DFT results

Within PET-MAD-S 1.6 (machine-learned potential), In (space group Pm-3n) is found to have a volume of 26.8 Å³/atom. As measured, In (I4/mmm) has a volume of 25.49 Å³/atom (diffraction). Within rVV10, vanadium titanium molybdenum sulfide (V$_{2}$TiMoS$_{8}$) (space group Pmm2) is found to have a volume of 18.4 Å³/atom. Within DFT (PBEsol), Nb4Ge3 (space group I4/mmm) is found to have a volume of 16.5 Å³/atom. gallium palladium telluride (GaPd$_{6}$Te) (space group P4/mmm) was studied in optB88-vdW, where its volume equals 16.4 Å³/atom. Within r2SCAN meta-GGA, the Ta-Mo compound TaMo$_{2}$ (space group Fd-3m) is found to have a volume of 16.9 Å³/atom. TiP-type HfAs (+2% biaxial strain parallel to (0001)) was studied in DFT-LDA, where its volume equals 19.3 Å³/atom. ordered MgHfSb$_{0.5}$As$_{0.5}$ (space group Cmcm) (+0.5% biaxial strain parallel to (001)) was studied in DFT (PBEsol), where its volume equals 21.3 Å³/atom. C$_{3}$H$_{5}$AuClN (space group P2$_{1}$/m) was studied in r²SCAN+D3(BJ), where its volume equals 12.0 Å³/atom. Within r2SCAN meta-GGA, Pb3Zn2STe4 (space group R3m) (at 6 GPa) is found to have a volume of 25.8 Å³/atom. Within DFT (PBEsol), Ag2CuAl3 (space group P3m1) is found to have a volume of 15.5 Å³/atom. Within rVV10, C$_{18}$H$_{16}$N$_{4}$O$_{2}$ (space group P-1) is found to have a volume of 8.9 Å³/atom. When C18H16N4O2 (P-1) is measured, the volume is 9.82 Å³/atom (293 K, diffraction). lanthanum oxide (La$_{3}$O$_{8}$) (space group P-62m) was studied in LDA+U, where its volume equals 16.9 Å³/atom. the La-Cu-Sn compound La$_{2}$CuSn$_{6}$ (space group Amm2) was studied in r2SCAN meta-GGA, where its volume equals 27.1 Å³/atom. Within HSE06+D3(BJ), Bi2Te3-type indium sesquitelluride (space group R-3m) (under 2 GPa pressure) is found to have a volume of 27.8 Å³/atom. Measurements on In2Te3 (F-43m) at ambient pressure find a volume of 35.18 Å³/atom (diffraction). the Co-Pd compound Co$_{7}$Pd (space group Imm2) was studied in r2SCAN meta-GGA, where its volume equals 11.3 Å³/atom. ordered Mg$_{0.25}$Hg$_{0.5}$Zn$_{0.25}$Te (space group Pmm2) (-1% strain applied along the [001] axis) was studied in PET-OMat-S (machine-learned potential), where its volume equals 34.2 Å³/atom. molybdenum chromium ruthenium nitride (Mo$_{2}$CrRuN$_{4}$) (space group P-3m1) was studied in MACE-MPA-0 (machine-learned potential), where its volume equals 9.5 Å³/atom. Within PET-OMat-S+D3(BJ) (machine-learned potential), SbAsTe$_{3}$ (space group P2$_{1}$/m) is found to have a volume of 30.5 Å³/atom. Within HSE06 hybrid DFT, NpB12 (space group Fm-3m) is found to have a volume of 7.9 Å³/atom. Within HSE06 hybrid DFT, the Zr-Ti-Hg compound Zr$_{2}$Ti$_{2}$Hg (space group Cmmm) is found to have a volume of 20.2 Å³/atom. WSSe (space group Pm) (+0.75% strain applied along the [001] axis) was studied in r²SCAN+D3(BJ), where its volume equals 19.4 Å³/atom. CuAlSTe (space group P1) was studied in DFT (PBEsol) (remark: doubtful: it relaxed to a cell whose proportions differ from the given one's by over 8%), where its volume equals 22.3 Å³/atom. ordered AlP$_{0.75}$Sb$_{0.25}$ (space group P-4m2) was studied in BEEF-vdW, where its volume equals 23.0 Å³/atom. ScI$_{3}$ (scandium(III) iodide) (space group P6$_{3}$/m) (starting from the P63 structure) was studied in rVV10, where its volume equals 40.9 Å³/atom. In4Al3As4P3 (space group R3m) (at 3 GPa) was studied in DFT (PBEsol), where its volume equals 23.7 Å³/atom. ordered GaSe$_{0.5}$S$_{0.5}$ (space group Cm) was studied in rev-vdW-DF2, where its volume equals 23.2 Å³/atom. Within MACE-MPA-0 (machine-learned potential), gold scandium indium sulfide (Au$_{2}$ScInS$_{4}$) (space group P222$_{1}$) is found to have a volume of 25.5 Å³/atom. Within TM, Ge$_{2}$Si (space group I4/mmm) (I4/mmm starting geometry) is found to have a volume of 18.5 Å³/atom. the Sr-Pt-Hg compound Sr$_{2}$PtHg (space group R3m) was studied in HSE06 hybrid DFT, where its volume equals 36.8 Å³/atom. Na2AgP (space group Cmcm) was studied in DFT-LDA, where its volume equals 20.2 Å³/atom. Within DFT-LDA, silver mercury gallium sulfide (AgHg$_{2}$GaS$_{4}$) (space group I-42m) is found to have a volume of 22.7 Å³/atom. Within optB86b-vdW, BaAu2Al2 (space group P4/nmm) (at 0.5 GPa) is found to have a volume of 22.3 Å³/atom.